Simulation summary

* Ta5Mn2 (space group C2/m): r2SCAN meta-GGA volume 15.9 Å3/atom
* intermetallic NbW$_2$Mo$_8$ (space group C2/m, No. 12), -0.8% isotropic strain within the (010) plane: SevenNet-0 (machine-learned potential) volume 16.1 Å3/atom
* CaSeF (space group C2/m, No. 12): AM05 volume 21.1 Å3/atom
* B$_2$Al$_4$N$_3$As$_3$ (space group P3m1, No. 156): PET-OMat-S (machine-learned potential) volume 14.1 Å3/atom
* Pt2In (space group P63/mmc), -1% biaxial strain in the (0001) plane: r2SCAN meta-GGA volume 16.7 Å3/atom
* intermetallic PtNiAl$_2$ (space group Fm$\bar{3}$m, No. 225): HSE06 hybrid DFT volume 13.1 Å3/atom
* Pt$_2$MoS$_4$Se$_2$ (space group P$\bar{6}$m2, No. 187): GFN1-xTB (tight binding) (remark: doubtful: this method may have relaxed the cell to another structure than the given one) volume 17.2 Å3/atom
* FeGaO$_3$ (iron gallium oxide) (space group P6$_3$/mmc, No. 194): DFT (PBEsol) volume 10.5 Å3/atom
* Hg$_3$Zn$_4$Te$_7$ (mercury zinc telluride) (space group R3m, No. 160), R3m ordering, 14% unlike pairs: PET-OMat-S (machine-learned potential) volume 32.6 Å3/atom
* monoclinic NbTe$_2$, -0.5% isotropic strain within the (100) plane: DFT (PBEsol) volume 24.9 Å3/atom [expt.: unstrained NbTe2 (C2/m): volume 26.20 Å³/atom (diffraction)]
* SnGePb$_4$ (space group Cm, No. 8), ε_[010] = -1%, uniaxial: PET-OMAD-S (machine-learned potential) volume 36.8 Å3/atom
* intermetallic SrNi$_2$Ga$_2$ (space group P4/nmm, No. 129): DFT (PBEsol) volume 17.2 Å3/atom
* Ge4SeTe3 (space group Pm), at 6 GPa: r2SCAN meta-GGA volume 23.7 Å3/atom
* intermetallic ScMnPd$_2$ (space group P4/mmm, No. 123): DFT (PBEsol) volume 15.4 Å3/atom
* MnFe6Ge6 (space group Immm): DFT (PBEsol) volume 12.9 Å3/atom
* RuCo$_3$Si$_8$ (ruthenium cobalt silicide) (space group Cmmm, No. 65), at 12 GPa: GFN1-xTB (tight binding) volume 13.5 Å3/atom